Mg$_{2}$CdZnS$_{4}$ (space group I$\bar{4}$2m, #121), Bi on the Cd site, 1 in every 4 substituted by HSE06 (remark: doubtful) -> calculated widest gap near the Fermi level 1.348 eV, net spin moment of the cell 0.500 μB, largest spin moment on one atom 0.145 μB
SnGeTe$_{2}$ (space group Cm, #8) by HSE06 -> calculated widest gap near the Fermi level 0.472 eV, calculated gap between filled and empty levels 0.472 eV
LiNbO3-type ZnGeO3 (space group R3c), Ag substituting for Zn, 1 in 14 by HSE06 -> calculated widest gap near the Fermi level 1.520 eV, calculated gap between filled and empty levels 1.345 eV, net spin moment of the cell 1 μB, largest spin moment on one atom 0.508 μB
As2Te3 (space group P-1), S substituting for As, 1 in 18 by HSE06+D3(BJ) (remark: doubtful) -> calculated widest gap near the Fermi level 0.265 eV, calculated gap between filled and empty levels 0.000 eV [lab value: undoped As2Te3 (C2/m): band gap = 1.0 eV (298 K)]
Al$_{2}$PSb (space group R3m, #160) by RS-DDH -> calculated widest gap near the Fermi level 1.043 eV, calculated gap between filled and empty levels 1.043 eV
CdI2-type SiS$_{2}$, Se on the S site, 1 in every 36 substituted by rVV10 -> calculated widest gap near the Fermi level 1.185 eV, calculated gap between filled and empty levels 1.185 eV
Ruddlesden–Popper Sr3Ti2O7 (space group I4/mmm), Mn substituting for Ti, 1 in 8 by HSE06 -> calculated widest gap near the Fermi level 3.013 eV, calculated gap between filled and empty levels 3.013 eV, net spin moment of the cell 3 μB, largest spin moment on one atom 2.729 μB [lab value: undoped Sr3Ti2O7 (I4/mmm): optical gap = 3.22 eV (taken as an indirect gap, at an unstated temperature, by photocurrent spectroscopy)]
gamma-Ge$_{3}$N$_{4}$ (space group Fd$\bar{3}$m, #227) by PBEsol -> calculated widest gap near the Fermi level 2.119 eV, calculated gap between filled and empty levels 2.119 eV